* Na3MoO4Cl (P4/nmm): BEEF-vdW lattice constant a 7.608 Å, lattice constant c 5.417 Å; vs measured: a = 7.494, c = 5.341 Å (296 K, diffraction)
* beta-CdP₂ (P4₃2₁2): r2SCANh lattice constant a 5.309 Å, lattice constant c 19.816 Å; vs measured: a = 5.29, c = 19.74 Å (tetragonal, ZnP2 type)